GGA-PBEsol gives the (0001) surface of C40 TaSi2 (P6222) (13.2 Å film) a work function Φ of 4.29 eV. When TaSi2 (P6222) is measured, the work function is 4.71 eV (298 K).
PBE+D3(BJ) gives a free-standing 2D crystal of HfTiS2Se2 (Pm) (2 layers) a nearest-neighbor distance averaged over all atoms of 2.497 angstrom, a distance between the outermost atomic planes of 8.924 angstrom and an average spacing between adjacent layers of 5.859 angstrom.
GGA-PBEsol predicts that the (11-20) surface plane of HfMoN2 (P-6m2) (8.9 Å film) has a work function Φ of 3.96 eV.
vdW-DF predicts that the (11-20) surface plane of WMoC (P3m1) (6.1 Å film) has a D(E) averaged from about 0.2 eV below to about 0.2 eV above E_F of 0.822 states/eV per atom.
rSCAN predicts that Nb3Ga2 (P4/mbm) has a D(E) averaged from about 0.4 eV below to about 0.4 eV above E_F of 0.396 states/eV per atom.
GGA-PBE gives the (001) surface plane of rutile-type silica (4.0 Å film) an ionisation energy of 7.01 eV. Experiment gives SiO2 (amorphous) an ionisation energy of 9.4 eV.
GGA-PBE predicts that the (110) surface plane of MoGeSi (I4mm) (4.6 Å film) has a D(E) averaged from about 0.2 eV below to about 0.2 eV above E_F of 0.728 states/eV per atom.
GGA-PBE predicts that Si5C3Sn2 (Cm) has a volume per atom of 16.4 Å³ per atom.
r²SCAN+D3(BJ) gives C substituting for N (site 6 of 6) in InGaN2 (Cm) (1 in 18) a total spin magnetic moment of the cell of 1 μ_B and a maximum local spin moment of 0.364 μ_B.
PBE+D3(BJ) gives a Ta_i^0 center in MoTaS4 (P-6m2) (24-atom cell) (remark: doubtful: the average over energy may be far from the value at the Fermi level itself, and can even change the other way) a D(E) averaged from about 0.4 eV below to about 0.4 eV above E_F of 0.285 states/eV per atom.
SCAN gives a W_Mo^0 center in WMoS4 (P-6m2) (24-atom cell) a computed maximum gap around the Fermi energy of 0.927 eV and a computed electronic gap between occupied and empty levels of 0.927 eV. Experiment gives undoped WMoS4 (alloy, P63/mmc) a band gap of 1.4 eV (photoluminescence at ambient conditions).
PBE+D3(BJ) predicts that As substituting for Sn in GeSiCSn (P3m1) (1 in 9) (remark: doubtful: it includes the strain energy of another functional's geometry) has a substitution energy E_sub of 1.48 eV.